compound; space group; system; theory; remark; result; experiment
Ti3PdSi4; #6; substitutional bismuth on the silicon site (site 4 of 4), Bi doping level: 12.5%; optB88-vdW; -; average DOS within approximately ±0.4 eV of the Fermi level 0.601 states/eV per atom; -
Mn2SSe; R-3m; neutral Se vacancy, 28-atom cell; DFT (LDA); -; "total magnetic moment per cell 0.007 μB; highest spin moment of any atom 4.313 μB"; -
NaLiAl2O4 (010) surface; #12; 5.7 Å thick layer; DFT-PBE; -; electron affinity χ 1.94 eV; -
monoclinic HfO2 (001) surface; -; 5.2 Å thick layer; HSE03; doubtful: the cells may differ in a second way, such as a distortion that only some of them made, so their differences needn't come from the stated change; calculated band gap 5.55 eV; bulk HfO2 (P21/c): band gap = 5.9 eV
NaLaHf2O6; #121; -; DFT-PBE; -; V/N 13.6 A^3/atom; -
RhCo4Ni2; R3m; (11-20) surface, 5.1 Å film; DFT-PBE; -; "⟨dNN⟩ 2.398 Å; separation of the film's two opposite outermost atomic planes 4.027 Å; separation of the closest pair of atoms 2.361 Å"; -
Zr2TaC3 (10-10) surface; #164; 8.4 Å thick layer; DFT-r2SCAN; -; "⟨dNN⟩ 2.165 Å; separation of the film's two opposite outermost atomic planes 7.205 Å; separation of the closest pair of atoms 2.060 Å"; -
TiAu3; I4/mmm; (100) surface, 4.3 Å film; DFT-PBEsol; -; workfunction 5.03 eV; -
RuPd2NiGe2; #115; neutral nickel-site vacancy, pure-element reservoirs, 24-atom supercell; DFT-r2SCAN; -; ΔEf 0.24 eV; -
CrB-type NbB; Cmcm; (001) surface, 4.7 Å film; vdW-DF-C09; -; average DOS within approximately ±0.2 eV of the Fermi level 0.377 states/eV per atom; -
Ta2O5; #65; neutral tantalum self-interstitial, 28 atoms per supercell; DFT-r2SCAN; -; maximum host-atom displacement Δr_max 1.317 Å; -
Ta2WMoP4; #8; neutral molybdenum antisite on the tantalum site (site 1 of 2), pure-element reservoirs, 24-atom supercell; DFT-PBEsol; -; ΔEf 0.56 eV; -